Computed values

According to DFT (PBEsol), RhCu$_2$Ag [#10] has a formation energy of 0.2 eV/atom. According to DFT-LDA, GaP has a volume of 20 Å³/atom. Experiment gives it a volume of 20.24 Å³/atom (diffraction). At the DFT-LDA level, GaCCl [#164] shows a volume of 15 Å³/atom. According to HSE06@PBE, W$_2$MoS$_4$Se$_2$ [#8] has a calculated band gap of 1.4 eV.